r2SCAN predicts that CdFeO3 in No. 8 has a theoretical electronic band gap of 0.67 eV. r²SCAN+rVV10 predicts that KMnTe2 in No. 119 has a D_calc of 4.43 g/cm3, an energy above the lowest-energy combination of other phases of 124 meV/atom, a cohesive energy of 3.07 eV per atom and a density of states at the Fermi level of 0.37 per eV per atom. r2SCAN predicts that Na2GeOS2 in Cmc21 has a D_calc of 2.64 g/cm3, an energy above the lowest-energy combination of other phases of -8 meV/atom and a cohesive energy of 3.80 eV per atom. PBE predicts that CaAuIn in No. 62 has a D_calc of 7.92 g/cm3, an energy above the lowest-energy combination of other phases of -38 meV/atom, a cohesive energy of 3.10 eV per atom and a density of states at the Fermi level of 0.46 per eV per atom. PBE predicts that MgHPO3·H2O in No. 31 has an average volume per atom of 12.0 A^3/atom. r2SCAN gives Heusler Fe2TiGe a heat of formation of -0.29 eV per atom. r²SCAN+D4 gives hydrogen silsesquioxane in No. 148 a D_calc of 2.06 g/cm3 and an energy above the lowest-energy combination of other phases of 34 meV/atom. Experimentally, H2Si2O3 (R-3) has a density of 1.88 g/cm³ (293 K). r²SCAN+rVV10 gives Fe2NBr in No. 33 a heat of formation of -0.17 eV per atom. HSE06 predicts that Li2Zn(CO3)2 in No. 1 has an average volume per atom of 10.7 A^3/atom. r2SCAN gives TiFe6Ga2Ge4 in No. 191 a D_calc of 7.59 g/cm3, an energy above the lowest-energy combination of other phases of 11 meV/atom, a cohesive energy of 4.31 eV per atom and a density of states at the Fermi level of 0.48 per eV per atom. PBE gives K4Mn3F12 in No. 139 a D_calc of 3.07 g/cm3, an energy above the lowest-energy combination of other phases of 9 meV/atom and a cohesive energy of 4.17 eV per atom. r2SCAN gives LiAgF4 in No. 12 (without spin polarization) a D_calc of 4.32 g/cm3 and a cohesive energy of 3.21 eV per atom. r2SCAN predicts that Zr2CoH5 in I4/m has an average volume per atom of 8.5 A^3/atom. Experimentally, Zr2CoH5 (P4/ncc) has a volume of 8.40 Å³/atom (diffraction). r2SCAN predicts that Co2V3O10 in No. 5 has a D_calc of 5.15 g/cm3 and a cohesive energy of 5.52 eV per atom. a Pourbaix diagram (r²SCAN+U, with tabulated energies of ions and oxides) predicts that Bi2Mn3O9 in No. 10 has a maximum fraction of atoms other than O and H dissolved or released as gas at pH 14 between 0.6 and 1.5 V of 60 %, a volume of O-bearing solid corrosion products normalised to the parent volume where the parent is least stable in the 0.6 to 1.5 V window at pH 14 of 0.4 and a maximum Pourbaix decomposition energy at pH 14 from 0.6 to 1.5 V of 0.24 eV per atom. PBE gives cubic niobium monocarbide a D_calc of 7.72 g/cm3, a cohesive energy of 7.97 eV per atom and a density of states at the Fermi level of 0.37 per eV per atom. In the lab, it shows a density of 7.8 g/cm³ (face-centred cubic) and a cohesive energy of 8.145 eV per atom (NaCl-type). r²SCAN+rVV10 gives Si(NH3)H4 in No. 160 a theoretical electronic band gap of 5.30 eV. r2SCAN predicts that Ni3SiH in No. 221 has a heat of formation of -0.30 eV per atom. r²SCAN+D4 predicts that C12N8S2 in No. 12 has an average volume per atom of 14.1 A^3/atom. PBE predicts that LaCu2SbS4 in No. 4 has a heat of formation of -0.83 eV per atom. r²SCAN+rVV10 gives bismuth sodium titanate in No. 36 a D_calc of 5.81 g/cm3, an energy above the lowest-energy combination of other phases of 19 meV/atom and a cohesive energy of 5.75 eV per atom. Experimentally, Na0.5Bi0.5TiO3 (alloy, rhombohedral perovskite, R3c) has a density of 6.01 g/cm³ (ceramic, X-ray density, powder XRD Rietveld). a fit to the RPA's screening (on r²SCAN's bands) predicts that KTl2BSe3 in P21/m has a reciprocal screening length of 1.15 Å⁻¹. r²SCAN linear response, Monte Carlo gives SrCaCo2N2 in Pmmm (transition: Néel) a linear-response Néel temperature TN of 586 K. r2SCAN gives Gd2Ir3Si5 in No. 72 a magnetic moment of 0.00 μ_B/atom. r2SCAN gives barium thorate in No. 63 a heat of formation of -3.55 eV per atom. r2SCAN gives UCuAs2 in No. 129 a theoretical electronic band gap of 0.00 eV. HSE06 gives TlCu2GaSe4 in No. 121 a magnetic moment of 0.00 μ_B/atom. r2SCAN predicts that Ce4NiSb4 in No. 71 has an average volume per atom of 30.4 A^3/atom. r2SCAN gives NbAl4 in No. 63 an average volume per atom of 15.9 A^3/atom. PBE gives NiBrCl in No. 160 a heat of formation of -0.53 eV per atom. r2SCAN gives BaIn2 in P6/mmm a D_calc of 5.60 g/cm3, a cohesive energy of 2.88 eV per atom and a density of states at the Fermi level of 0.55 per eV per atom. r²SCANh predicts that Lu2Hf4O11 in No. 8 (without spin polarization) has a heat of formation of -3.86 eV per atom.